Task: estimate the HLE16 result for Cd3Hg2Se2Te3 [R3m] (remark: doubtful: the gap is so narrow that the bands may be inverted).
Answer: m_h* (harmonic average over directions) 0.154 m₀

Q: What does DFT (LDA) give for rhombohedral GeMgO3 [R32]?
A: The C33 is 374.4 GPa, the C44 is 108.9 GPa, the Poisson's ratio ν_H in the Hill approximation is 0.267, the isotropic aggregate V_P is 8.211 km/s, the shear sound speed (polycrystalline) is 4.631 km/s and the Debye temperature from elastic constants is 726.3 K.
When GeMgO3 (ilmenite structure, R-3) is measured, the longitudinal speed of sound is 7.97 km/s (polycrystal) and the transverse speed of sound is 4.21 km/s (polycrystal).

Q: What does DFT-r2SCAN give for orthorhombic BiIn2O6Sb [Pmn21] (under uniaxial strain of +2% in the [001] direction)?
A: The static dielectric constant ε_0 is 29.4.

Q: What does HISS give for tetragonal Nb2VW3 [P4/mmm] (remark: without LO-TO splitting)?
A: The highest Γ-point phonon frequency is 323 1/cm.

Task: estimate the DFT-HSE06 result for BaCaAlAu2 [I-4m2] (on the lattice of BaCaMgAu2).
Answer: theoretical energy band gap 0.00 eV

Q: What does DFT-PBEsol give for orthorhombic IrMnNiTa [Pmmm] (using the VMnIrNi cell parameters)?
A: The frequency of the lowest Γ-point optical mode (negative values denote imaginary frequencies) is 150.2 1/cm.

Task: estimate the DFT-r2SCAN result for orthorhombic AgCu2Rh [Pmm2].
Answer: ΔE_f 0.19 eV per atom

Task: estimate the DFT-HSE06 result for Nb2Cr3Mo [R-3m] (+0.5% biaxial strain in the (0001) plane).
Answer: frequency of the lowest Γ-point optical mode (negative values denote imaginary frequencies) 163.8 1/cm

Task: estimate the r²SCAN+rVV10 result for triclinic Ge4OS7 [P1].
Answer: electron band mass 0.84 m₀

Q: What does DFT-PBEsol give for rhombohedral Al2In3P4Sb [R3m]?
A: The volume is 24.9 Å^3/atom.

Q: What does DFT-PBEsol give for tetragonal Ag2GeHgTe4 [I-4] (ε_biax = -1.5% in the (001) plane)?
A: The strain-induced change in total energy is 1.785 meV per atom and the mean biaxial stress (tension positive) is -0.629 GPa.

Q: What does DFT-PBEsol give for tetragonal AuMoTi [P4/nmm] (using the TiNbAu cell parameters)?
A: The density of states within about 0.2 eV of the Fermi energy is 0.581 states/eV per atom, the Drude plasma energy ħω_p averaged over directions is 3.916 eV, the unscreened plasma energy in the basal plane is 4.102 eV, the unscreened plasma frequency along c is 3.514 eV, the direction-averaged resistivity scaling figure of merit (ρ_0λ) is 14.06 10⁻¹⁶ Ω m² and the ρ_0λ within the basal plane is 13.10 10⁻¹⁶ Ω m².

Q: What does DFT-HSE06 give for tetragonal AuGa6La [P4/mmm] (10 GPa) (remark: without LO-TO splitting)?
A: The highest Γ-point phonon frequency is 295 1/cm.

Q: What does LDA (VWN) give for hexagonal C2GeSi [P-6m2] (under uniaxial strain of -0.5% in the [11-20] direction)?
A: The theoretical energy band gap is 1.52 eV.

Q: What does DFT-PBEsol give for monoclinic Au2Cs3P2Rb [Pm]?
A: The m_h* (harmonic average over directions) is 0.903 m₀, the G_VRH is 6.88 GPa, the Young's modulus E in the Hill approximation is 18.49 GPa, the Poisson's ratio ν_H in the Hill approximation is 0.343, the isotropic aggregate V_P is 2.194 km/s and the shear sound speed (polycrystalline) is 1.072 km/s.

Task: estimate the DFT-PBEsol result for tetragonal Ca2CuF2O2 [I4/mmm].
Answer: volume 12.6 Å^3/atom

Task: estimate the DFT-PBEsol result for lautite (AsCuS).
Answer: frequency of the lowest Γ-point optical mode (negative values denote imaginary frequencies) 43.05 1/cm, average lattice thermal conductivity at 300 K 9.322 W/m-K and κ_l,avg (300 K, no isotope scattering) 9.380 W/m-K

Q: What does BEEF-vdW give for tetragonal CaInLi2S4 [I-42m]?
A: The volume is 22.0 Å^3/atom.

Q: What does rVV10 give for trigonal Se3TeV2 [P-3m1]?
A: The net magnetization is 0.25 Bohr magnetons per atom.

Task: estimate the DFT-HSE06 result for CsYZnSe3 [Cmcm].
Answer: theoretical energy band gap 3.12 eV
In experiments on it, the band gap is 2.41 eV ((010) face, optical).

Task: estimate the DFT-r2SCAN result for Y4Hf3ZrPb4 [C2/m].
Answer: volume 26.5 Å^3/atom

Q: What does GFN1-xTB (tight binding) give for trigonal AlAs3GaIn [P3m1] (under uniaxial strain of +3% in the [0001] direction)?
A: The volume is 24.1 Å^3/atom.

Q: What does DFT-HSE06 give for CaNb2O6 [C2/m]?
A: The theoretical energy band gap is 5.24 eV.

Task: estimate the optPBE-vdW result for Y2PdAg [P4/mmm] (+1% biaxial strain in the (110) plane) (remark: doubtful).
Answer: Fermi velocity averaged over the Fermi surface 4.555 10⁵ m/s

Q: What does DFT-PBEsol give for rhombohedral AuBi2O6Ru [R3]?
A: The ΔE_f is -0.85 eV per atom.

Task: estimate the DFT-HSE06 result for tetragonal ReTa4W [P4/mmm].
Answer: ΔE_f -0.28 eV per atom

Task: estimate the DFT (LDA) result for Ga3AsSb2 [P3m1] (at 4 GPa).
Answer: volume 24.5 Å^3/atom

Task: estimate the DFT-PBEsol result for tetragonal AlCa3In2 [P4/mmm].
Answer: density of states within about 0.2 eV of the Fermi energy 0.480 states/eV per atom, G_VRH 22.58 GPa, Young's modulus E in the Hill approximation 56.87 GPa, C11 49.37 GPa, C12 33.05 GPa and C13 34.80 GPa

Task: estimate the HISS result for rhombohedral MoN3Ta2 [R32] (under uniaxial strain of +1% in the [0001] direction).
Answer: volume 10.4 Å^3/atom

Task: estimate the WC result for W2InGaO8 [Imm2] (at 4.5 GPa).
Answer: density of states within about 0.4 eV of the Fermi energy 0.440 states/eV per atom

Q: What does DFT (LDA) give for ZrMoN2 [Amm2]?
A: The density of states within about 0.2 eV of the Fermi energy is 0.297 states/eV per atom.

Q: What does mTASK give for monoclinic B8NbV [C2/m]?
A: The theoretical energy band gap is 0.00 eV.